{"formula": "Hf3As2S3", "sg": "P-62m", "case": "(10-10) surface, 18.5 Å film", "xc": "DFT (PBEsol)", "computed band gap [eV]": 0.00}
{"formula": "orthorhombic Sb2Se3 (antimony selenide)", "sg": "Pnma, no. 62", "case": "nanosheet, 3 ML", "xc": "PBE+D3(BJ)", "computed band gap [eV]": 0.77, "measured": "bulk Sb2Se3 (orthorhombic, Pnma): band gap 1.2 eV"}
{"formula": "orthorhombic KCdCl3 (potassium cadmium trichloride)", "sg": "Pnma, no. 62", "case": "(010) surface, 4.1 Å thick", "xc": "HSE06 hybrid DFT", "computed band gap [eV]": 5.63}
{"formula": "monoclinic Mg2CdHg2S2Te3", "sg": "Cm, no. 8", "xc": "HSE06 hybrid DFT", "computed band gap [eV]": 1.33}
{"formula": "rhombohedral ReAg2Cl6", "sg": "R-3, no. 148", "xc": "HSE06@PBE", "computed band gap [eV]": 2.29}
{"formula": "trigonal Ba2SrSi6N2O12", "sg": "P3, no. 143", "xc": "DFT (PBEsol)", "computed band gap [eV]": 4.62}
{"formula": "trigonal CSi3 (11-20)", "sg": "P3m1, no. 156", "case": "3.4 Å thick", "xc": "RPBE", "computed band gap [eV]": 0.19}
{"formula": "cubic CsRbSnI6", "sg": "F-43m, no. 216", "xc": "r2SCAN meta-GGA", "computed band gap [eV]": 0.40}
{"formula": "tetragonal AlIn2GaAs4", "sg": "P-42m, no. 111", "xc": "DFT-LDA", "computed band gap [eV]": 0.30}
{"formula": "TaN", "sg": "P-62m", "case": "(10-10) surface, 12.0 Å film", "xc": "AM05", "computed band gap [eV]": 0.00, "measured": "bulk TaN (ε, hexagonal, P-62m): band gap 0 eV (a metal, no gap)"}
{"formula": "orthorhombic AlNbO4 (aluminum niobate)", "sg": "Cmc21, no. 36", "xc": "r2SCAN meta-GGA", "computed band gap [eV]": 3.50}
{"formula": "hexagonal Sc4CdPb (11-20)", "sg": "P-6m2, no. 187", "case": "5.0 Å thick", "xc": "DFT (PBE)", "computed band gap [eV]": 0.00}
{"formula": "monoclinic SnSSe", "sg": "Cm, no. 8", "case": "nanosheet, 2 ML", "xc": "PBE+D3(BJ)", "computed band gap [eV]": 0.83, "measured": "SnSSe (alloy, P-3m1): band gap 1.59 eV (nanostructure, diffuse reflectance)"}
{"formula": "orthorhombic VWSi4 (010)", "sg": "Cmmm, no. 65", "case": "3.9 Å thick", "xc": "DFT (PBEsol)", "computed band gap [eV]": 0.00}
{"formula": "monoclinic NaLaZn3CdP4", "sg": "Pm, no. 6", "xc": "HSE06@PBE", "computed band gap [eV]": 1.15}
{"formula": "alpha-CsCl", "sg": "Pm-3m", "case": "(110) surface, 11.5 Å film", "xc": "r2SCAN meta-GGA", "computed band gap [eV]": 5.26, "measured": "bulk CsCl (CsCl type, Pm-3m): band gap 8.3 eV (mostly low-temperature values)"}
{"formula": "galena (lead sulfide)", "sg": "Fm-3m, no. 225", "case": "(001) surface, 15.0 Å thick", "xc": "HSE06 hybrid DFT", "computed band gap [eV]": 1.39, "measured": "bulk PbS (galena, Fm-3m): band gap 0.4 eV"}
{"formula": "perovskite magnesium metagermanate (100)", "case": "7.7 Å thick", "xc": "DFT (PBEsol)", "computed band gap [eV]": 2.03, "measured": "bulk MgGeO3 (Pbca): optical gap 5.68 eV (polycrystal, 295 K, diffuse reflectance)"}
{"formula": "zinc-blende indium phosphide (110)", "sg": "F-43m, no. 216", "case": "10.3 Å thick", "xc": "PBE+D3", "computed band gap [eV]": 1.06, "measured": "bulk InP (F-43m): band gap 1.34 eV (298 K)"}
{"formula": "Al2NP", "sg": "P3m1", "case": "(11-20) surface, 5.2 Å film", "xc": "DFT (PBEsol)", "computed band gap [eV]": 1.38}
{"formula": "tetragonal Ga4Ta3NbO16", "sg": "I-42m, no. 121", "xc": "r2SCAN meta-GGA", "computed band gap [eV]": 2.55}
{"formula": "fcc ruthenium (110)", "case": "13.2 Å thick", "xc": "DFT-LDA", "computed band gap [eV]": 0.00, "measured": "bulk Ru (hexagonal, P63/mmc): band gap 0 eV (a metal, no gap)"}
{"formula": "tetragonal Zn2GeO4 (zinc germanate)", "sg": "I-42d, no. 122", "case": "(110) surface, 5.0 Å thick", "xc": "DFT (PBEsol)", "computed band gap [eV]": 2.46, "measured": "bulk Zn2GeO4 (R-3): band gap 4.4 eV (powder, diffuse reflectance)"}
{"formula": "cubic In4SbAs3", "sg": "P-43m, no. 215", "xc": "mBJ", "computed band gap [eV]": 0.39}
{"formula": "rhombohedral SbVC2", "sg": "R3m, no. 160", "case": "nanosheet, 2 ML", "xc": "HSE06 hybrid DFT", "remark": "doubtful: the step to a band edge, which was taken from another method's bands, may not hold here", "computed band gap [eV]": 0.61}
{"formula": "tetragonal MoNi", "sg": "P4/nmm, no. 129", "xc": "DFT (PBE)", "computed band gap [eV]": 0.00}
{"formula": "3R-molybdenum disulfide", "case": "nanosheet, 2 ML", "xc": "r2SCAN meta-GGA", "computed band gap [eV]": 1.30}
{"formula": "W2S3Se", "sg": "P2/m", "case": "sheet, 1 layer", "xc": "DFT-LDA", "computed band gap [eV]": 1.77}
{"formula": "cinnabar-type mercury selenide", "xc": "HSE06 hybrid DFT", "computed band gap [eV]": 1.22, "measured": "HgSe (F-43m): band gap 0.0 eV (zero-gap material)"}
{"formula": "L12 Pd3Fe", "sg": "Pm-3m", "case": "(111) surface, 11.2 Å film", "xc": "LDA (VWN)", "computed band gap [eV]": 0.00, "measured": "bulk Pd3Fe (Pm-3m): band gap 0 eV (a metal, no gap)"}
{"formula": "Ru2Pt", "sg": "Immm", "xc": "LDA+SOC", "computed band gap [eV]": 0.00}
{"formula": "Hf2NP", "sg": "R-3m", "case": "(11-20) surface, 5.1 Å film", "xc": "DFT (PBE)", "computed band gap [eV]": 0.00}